First-principles data

rutile TiO2 (space group P42/mnm), -1.2% uniaxial strain along [001] / GW (G₀W₀@PBE) / calculated direct band gap 3.123 eV; vs expt.: unstrained TiO2 (rutile, P42/mnm): smallest direct gap 3.2 eV
quartz (SiO2) (space group P3221), +0.5% biaxial strain parallel to (0001) / r²SCAN (remark: doubtful: the differences between the cells may be largely numerical noise or rounding) / average electron effective mass 0.50 mₑ; vs expt.: SiO2 (amorphous): electron mass 0.5 m_e (film, tunnelling effective mass, thermally grown thin oxide, Fowler-Nordheim tunnelling)
Mo3TiS5Te3 (space group P3m1) / rev-vdW-DF2 / density ρ 5.953 g cm⁻³ / mean NN distance 2.542 angstrom / lattice parameter along the a axis 3.274 angstrom / unit-cell parameter c 26.40 angstrom / average of the 6 shortest interatomic distances from the Ti site 2.789 angstrom
ordered Mg0.25Zn0.75O (space group P3m1), -1.2% biaxial strain parallel to (11-20) / GGA-PBEsol / lattice parameter along the a axis 3.233 angstrom / unit-cell parameter c 20.48 angstrom / density ρ 5.032 g cm⁻³ / mean NN distance 1.966 angstrom / shortest bond length from Zn to its first coordination sphere 1.968 angstrom / maximum first-shell bond length around zinc 1.982 angstrom
Al5CuAg4 (space group P-6m2) / AM05 / calculated VBM–CBM gap 0.00 eV
ordered Hf0.25Ti0.75O2 (space group Immm), +3.6% biaxial strain parallel to (001) / r²SCAN / directionally averaged hole effective mass (harmonic mean) 2.094 mₑ / average in-plane stress (tensile positive) 19.24 GPa
TaSbO5 (space group Pm) / GGA-PBE / directionally averaged hole effective mass (harmonic mean) 2.027 mₑ
PbGaIr2 (space group P-6m2) / GGA-PBE / ⟨vF⟩ 4.090 10⁵ m/s
HfCe2O6 (space group Immm), ε_[100] = +1%, uniaxial / GGA-PBEsol (remark: doubtful) / average electron effective mass 4.87 mₑ
ordered W0.75Mo0.25S2 (space group P-6m2), -1.5% biaxial strain parallel to (0001) / GFN1-xTB (tight binding) / energy relative to the unstrained structure 5.594 meV/atom / average in-plane stress (tensile positive) -3.588 GPa
rock-salt YP (space group Fm-3m) / GGA-PBE / average volume per atom 22.8 Å3/atom; vs expt.: volume 22.69 Å³/atom (diffraction)
calcite-type GaBO3 (space group R-3c) / GGA-PBE (remark: doubtful) / directionally averaged hole effective mass (harmonic mean) 1.401 mₑ
MgSrBr4 (space group P4/mmm) / GGA-PBE / calculated VBM–CBM gap 1.94 eV
ordered Sn0.5Ge0.5 (space group P63mc), ε_[11-20] = +0.8%, uniaxial / DFT-LDA / average volume per atom 27.4 Å3/atom
MoWNb2Si8 (space group Cmm2) / PET-OMAD-S (machine-learned potential) / average volume per atom 13.9 Å3/atom
PbCuGd (space group P63/mmc) / SevenNet-l3i5 (machine-learned potential) / E_f -0.37 eV per atom